{"formula": "cyanospinel C4K2N4Zn", "xc": "AM05", "V/N [Å^3/atom]": 23.0, "experimental value": "volume 22.41 Å³/atom (diffraction)"}
{"formula": "Ba3NiO9Sb2", "sg": "No. 186", "xc": "PBE+U", "V/N [Å^3/atom]": 14.4, "experimental value": "volume 14.15 Å³/atom (diffraction)"}
{"formula": "Sn3Y5", "sg": "No. 193", "xc": "B3LYP", "V/N [Å^3/atom]": 29.3, "experimental value": "volume 28.03 Å³/atom (diffraction)"}
{"formula": "wolframite InTaO4", "sg": "P2/c", "xc": "AM05", "V/N [Å^3/atom]": 12.1, "experimental value": "volume 11.98 Å³/atom (diffraction)"}
{"formula": "B2 ClTl", "xc": "DFT (LDA)", "V/N [Å^3/atom]": 25.2, "experimental value": "volume 29.68 Å³/atom (diffraction)"}
{"formula": "alpha-Cr2Zr", "xc": "vdW-DF3-opt2", "V/N [Å^3/atom]": 14.8, "experimental value": "volume 15.65 Å³/atom (diffraction)"}
{"formula": "delafossite CrO2Pd", "xc": "PBE+D3", "V/N [Å^3/atom]": 11.0}
{"formula": "Pb3BiV3O12", "sg": "Cc", "xc": "PBE+D3", "V/N [Å^3/atom]": 16.6}
{"formula": "alunite (Al3H6KO14S2)", "xc": "PBEsol, at 300 K with vibrations, on the crystal relaxed again in that", "V/N [Å^3/atom]": 9.5, "experimental value": "volume 9.32 Å³/atom (diffraction)"}
{"formula": "Al6BeO10", "sg": "No. 14", "xc": "DFT (r2SCAN)", "V/N [Å^3/atom]": 8.7}
{"formula": "stannite Cu2GeSe4Zn", "xc": "HSE06+D3", "V/N [Å^3/atom]": 21.1, "experimental value": "volume 21.73 Å³/atom (diffraction)"}
{"formula": "cementite (CFe3)", "xc": "DFT (PBE)", "V/N [Å^3/atom]": 9.4, "experimental value": "volume 9.66 Å³/atom (20 K, diffraction)"}
{"formula": "double perovskite La2MgO6Ti", "xc": "hybrid DFT (HSE06)", "V/N [Å^3/atom]": 12.1, "experimental value": "volume 12.10 Å³/atom (diffraction)"}
{"formula": "Cs2Hg6S7", "sg": "No. 102", "xc": "r2SCANh", "V/N [Å^3/atom]": 27.9, "experimental value": "volume 27.62 Å³/atom (215 K, diffraction)"}
{"formula": "Ag2I3O11V", "sg": "No. 61", "xc": "r2SCANh", "V/N [Å^3/atom]": 14.3}
{"formula": "Mn3O8Ta2", "sg": "No. 88", "xc": "hybrid DFT (HSE06)", "V/N [Å^3/atom]": 12.0, "experimental value": "volume 11.81 Å³/atom (100 K, diffraction)"}